crystal	symmetry	observed	theory	lattice contribution to the thermal conductivity along a at 300 K (Boltzmann transport, r2SCAN functional) [W/m-K]	lattice thermal cond. κ_latt ∥ b (T = 300 K, r2SCAN, Boltzmann eq.) [W/m-K]	c-axis κ_lat at 300 K from first-principles Boltzmann transport (r²SCAN) [W/m-K]	thermal-conductivity-weighted median phonon mean free path at 300 K from r2SCAN BTE calculations [nm]	average lattice thermal conductivity κ_L at 300 K without isotope scattering (Boltzmann transport equation, r2SCAN) [W/m-K]	four-phonon (4ph) share of scattering among the phonons responsible for heat transport at 300 K from the Peierls–Boltzmann equation in r2SCAN [%]
zinc-blende AlAs	F-43m	thermal conductivity = 91 W/(m K) (300 K, handbook value), thermal conductivity = 98 W/(m K) (300 K)	r2SCAN	101.92	101.92	101.92	415.0	101.92	17.8
zincblende gallium(III) antimonide	-	thermal conductivity = 0.35 W/(cm K) (zincblende, 300 K), thermal conductivity = 32 W/(m K)	r2SCAN	37.98	37.98	37.98	660.0	38.84	18.6
ilmenite-type calcium metastannate	-	CaSnO3 (Pnma): thermal conductivity = 0.03 W/(cm K), or 3 W/(m K) (ceramic, 337.4 K, sample density 5.08 g/cm3, water absorption 0.57%, longitudinal heat flow), thermal conductivity = 0.0302 W/(cm K) (ceramic, 317.9 K, sample density 5.08 g/cm3, water absorption 0.57%, longitudinal heat flow)	r2SCAN	13.82	13.82	9.51	74.2	12.58	3.1
rhombohedral MoY6O12	R-3, no. 148	-	r2SCAN	3.25	3.25	4.33	31.0	3.61	11.1
cubic ordered Mg0.25Cd0.75S	P-43m, no. 215	-	r2SCAN+rVV10	7.79	7.79	7.79	136.9	8.01	26.9
Ag2CdZn3Ga2S8	P1	-	r2SCAN+rVV10	3.11	2.76	2.90	125.2	2.95	22.2
tetragonal zirconium orthogermanate (ZrGeO4)	I4_1/a, no. 88	-	r2SCAN	15.12	15.12	9.52	33.4	13.55	2.0
trigonal ZnMg2As2	P3m1, no. 156	-	r2SCAN	2.07	2.07	1.20	8.8	1.80	12.1